Pb$_4$C$_3$Ge (P3m1) by rev-vdW-DF2 => atomic volume 21.9 A^3/atom
Te$_3$Cl$_2$ (P2$_1$/c) by PBE+D3(BJ) (remark: doubtful) => electron effective mass m* 0.41 m₀
ScLaSi$_2$O$_7$ (C2), at 16 GPa by DFT (PBEsol) (remark: doubtful) => electron effective mass m* 0.83 m₀
InN (F$\bar{4}$3m) by AM05 (remark: without LO-TO splitting) => top zone-centre optical mode 441 cm⁻¹; vs lab value: InN (F-43m): highest zone-centre phonon 457 cm⁻¹ (film, Raman scattering)
SnIn$_6$ (C2/m), +1.5% biaxial strain parallel to (001), zero out-of-plane strain by MACE-MPA-0 (machine-learned potential) (remark: doubtful: it relaxed to a cell whose proportions differ from the given one's by over 8%) => strain energy per atom 2.382 meV atom⁻¹, mean in-plane normal stress in the tension-positive convention 0.906 GPa
NaSbO$_2$ (P4mm) by DFT-LDA => calculated E$_g$^dir 1.379 eV
SrAgNiAs2 (I-4m2), +1% biaxial strain in the (001) plane by DFT (PBEsol) => atomic volume 19.3 A^3/atom
sphalerite (ZnS) by revPBE+D3(BJ) => polycrystalline shear modulus in the Voigt-Reuss-Hill approximation 31.67 GPa, isotropic Young's modulus in the Voigt–Reuss–Hill (VRH) scheme 83.74 GPa, elastic stiffness coefficient c$_{11}$ 102.9 GPa, elastic stiffness coefficient c$_{12}$ 66.32 GPa, elastic stiffness coefficient c$_{44}$ 45.74 GPa; vs lab value: shear modulus 31.5 GPa (sphalerite, 298 K), Young's modulus 87.6 GPa, C11 98.1 GPa (zinc blende), C12 65.3 GPa (single crystal, 300 K), C44 46.13 GPa (β, single crystal)
PtMnHf (P$\bar{6}$2c) by DFT (PBE) => calculated band gap on the k-point mesh, which may exceed the true gap (0 if below 0.1 eV) 0.00 eV
MoMgSr$_2$O$_6$ (I4/m) by DFT (PBE) => formation energy -2.67 eV per atom
BaHF (F-43m), on the lattice of SrHF by LAK => calculated E$_g$^dir 3.878 eV
CdS (P6$_3$mc) by r2SCAN meta-GGA => calculated band gap E$_g$ 1.53 eV; vs lab value: CdS (sphalerite, F-43m): band gap 2.42 eV (298 K)
TiSiO$_4$ (P$\bar{3}$m1), at 4 GPa by rigid-ion Morse (force field) => atomic volume 19.3 A^3/atom
MoO$_3$, 2D sheet, uniaxial strain of -1% in the sheet plane, transverse to the shortest primitive vector by HSE03 => ionization energy 9.33 eV
beta-PbF$_2$, under biaxial strain of -1.5% in the (111) plane by LAK => calculated band gap E$_g$ 5.01 eV; vs lab value: unstrained PbF2 (cubic, Fm-3m): band gap 5.0 eV
Sn$_2$CaSrO$_6$ (P4/mmm) by CHGNet 0.3.0 (machine-learned potential) => atomic volume 13.7 A^3/atom
ZnSn$_2$CdO$_4$ (P4mm) by DFT-LDA => atomic volume 15.1 A^3/atom
Sn$_4$S$_2$SeTe (Cmmm) by HSE06 hybrid DFT (remark: doubtful: the step to a band edge, which was taken from another method's bands, may not hold here) => calculated band gap E$_g$ 0.00 eV
Ni$_3$CoSi$_8$ (Pmmm), +2.25% shear, axes [001] and [100] by DFT-LDA (remark: doubtful) => N(E) within ~0.4 eV of E$_F$ 0.191 states/eV per atom
TaSnS4 (P2/m) by r2SCAN+D3(BJ) => atomic volume 21.9 A^3/atom
PbTi2SiO8 (P3m1), at 4 GPa by rVV10 => calculated band gap E$_g$ 1.99 eV
ZrHfS$_2$Se$_2$ (P3m1) by HSE06@PBE => calculated band gap E$_g$ 1.30 eV
Nb$_2$TaHf$_2$C$_5$ (C2/m) by vdW-DF-cx => N(E) within ~0.2 eV of E$_F$ 0.318 states/eV per atom
CrB (Pnma) by MS2 => N(E) within ~0.2 eV of E$_F$ 0.688 states/eV per atom